Compound	Symmetry	Case	Method	Result	observed
MgZnSe2	R3m	+3% (0001) biaxial strain	PET-OMat-S (machine-learned potential)	cell volume per atom 26.3 Å3/atom	-
Al2BP3	Imm2	+2.25% biaxial (001) strain at constant perpendicular cell length	LDA	E_strain 12.15 meV per atom; average of the two in-plane principal stresses (tension taken as positive) 4.957 GPa	-
KBaHgSb	F-43m	-	PBEsol	ΔE_f -0.67 eV per atom	-
TaW2Si6	C222	-	TPSS	theoretical electronic band gap 0.00 eV	-
W3MoS2Se6	P3m1	-0.75% (0001) biaxial strain	rVV10	theoretical minimum direct band gap 0.705 eV	-
LiO	P42/mnm	-3% (001) biaxial strain	HSE06	cell volume per atom 9.3 Å3/atom	unstrained LiO (P63/mmc): volume = 8.37 Å³/atom (diffraction)
CrTiSi3C5	P3m1	+1% biaxial strain in the (0001) plane	HSE06	theoretical electronic band gap 0.88 eV	-
Rb2LiAlF6	P-3m1	-2% (11-20) biaxial strain	r2SCAN	lowest zone-centre optic mode frequency (negative when imaginary) 61.71 cm^-1	-